Simulation summary

rVV10 run on Sn2Ge2SSe3 (space group Pm, #6), under biaxial strain of +2% in the (001) plane finished: V/N = 27.0 Å^3/atom
HSE06+D3(BJ) run on CdAlCl4 (space group P-1, #2) finished: V/N = 26.8 Å^3/atom
r2SCAN+D3(BJ)-ATM run on Sr4SbBr5 (space group C2/m, #12) finished: V/N = 37.4 Å^3/atom
DFT-HSE06 run on MgTiGa2 (space group P4/mmm, #123) finished: V/N = 16.2 Å^3/atom
DFT-r2SCAN run on Cu2CdZrS2Se2 (space group Fmm2, #42) finished: V/N = 22.8 Å^3/atom
DFT-r2SCAN run on TiGaSi (space group Cmcm, #63), at 12 GPa finished: V/N = 13.8 Å^3/atom
mBEEF run on Ti4RhPd (space group P4/mmm, #123) finished: V/N = 15.4 Å^3/atom
WC run on MgZn2Se3 (space group Cm, #8) finished: V/N = 24.2 Å^3/atom
WC run on HfPt (space group P4/nmm, #129) finished: V/N = 18.4 Å^3/atom [experiment: HfPt (Pm-3m): volume 16.85 Å³/atom (diffraction)]
DFT-r2SCAN run on Sb4Al4P3As5 (space group Cm, #8) finished: V/N = 26.6 Å^3/atom
DFT-PBEsol run on CaLaSe2 (space group P4/mmm, #123) finished: V/N = 26.4 Å^3/atom
PET-MAD-S 1.6+D3(BJ) (machine-learned potential) run on LiNbIrGa (space group F-43m, #216) finished: V/N = 14.3 Å^3/atom